Calculated properties

β-Ge3N4 (space group P63/m) / revPBE / lattice parameter a 8.169 Å / lattice parameter c 3.129 Å; vs experimental value: a = 8.038, c = 3.074 Å (powder)
monoclinic Al4BaSe7 (space group Pc) / HSE06 hybrid DFT / lattice parameter a 7.684 Å / unit-cell edge length b 6.588 Å / lattice parameter c 14.887 Å / angle β between lattice vectors a and c 120.92 °
α-V2C / r2SCAN meta-GGA / lattice parameter a 4.514 Å / unit-cell edge length b 5.737 Å / lattice parameter c 5.004 Å; vs experimental value: a = 4.57, b = 5.742, c = 5.026 Å (diffraction, on the paper's own axes)
Rb5Li6B11O22 (space group C2) / DFT-LDA / lattice parameter a 11.408 Å / unit-cell edge length b 7.053 Å / lattice parameter c 13.367 Å / angle β between lattice vectors a and c 106.56 °
rock-salt TiN (space group Fm-3m) / RPBE / lattice parameter a 4.274 Å; vs experimental value: a = 4.234 Å (rock salt (B1), powder, X-ray diffraction)
orthorhombic Re2P (space group Pnma) / optB86b-vdW / lattice parameter a 5.552 Å / unit-cell edge length b 2.947 Å / lattice parameter c 10.072 Å; vs experimental value: a = 5.54, b = 2.939, c = 10.04 Å (diffraction, on the paper's own axes)
gaspéite (NiCO3) / RPBE / lattice parameter a 4.688 Å / lattice parameter c 15.249 Å; vs experimental value: a = 4.598, c = 14.723 Å (calcite type, 299 K, X-ray diffraction)
orthorhombic NiLiPO4 (space group Pnma) / vdW-DF2 / lattice parameter a 10.272 Å / unit-cell edge length b 5.999 Å / lattice parameter c 4.774 Å; vs experimental value: a = 10.032, b = 5.852, c = 4.678 Å (olivine, powder XRD, on the paper's own axes)
LaB6 (space group Pm-3m) / HSEsol / lattice parameter a 4.123 Å; vs experimental value: a = 4.153 Å (cubic hexaboride, 10 K, neutron powder diffraction)
hauerite (MnS2) (space group Pa-3) / r2SCAN+D4 / lattice parameter a 6.024 Å; vs experimental value: a = 6.101 Å (pyrite, 301 K, X-ray diffraction)
cubic LuH2 / vdW-DF3-opt2 / lattice parameter a 4.988 Å; vs experimental value: a = 5.033 Å (cubic fluorite-type, powder)
A15 V3Ge / r2SCANh / lattice parameter a 4.736 Å; vs experimental value: a = 4.783 Å (Cr3Si type)
coloradoite (HgTe) / vdW-DF2 / lattice parameter a 6.897 Å; vs experimental value: a = 6.461 Å (zinc-blende)
orthorhombic Li2Mo2O11Se2 (space group Pmn21) / r2SCANh / lattice parameter a 8.262 Å / unit-cell edge length b 16.646 Å / lattice parameter c 19.217 Å
hexagonal LiIO3 (space group P63) / revPBE+D3 / lattice parameter a 5.443 Å / lattice parameter c 5.082 Å; vs experimental value: a = 5.481 Å
orthorhombic W2Na2O7 (space group Cmce) / r2SCANh / lattice parameter a 7.197 Å / unit-cell edge length b 11.855 Å / lattice parameter c 14.715 Å; vs experimental value: a = 7.216, b = 11.899, c = 14.716 Å (diffraction, on the paper's own axes)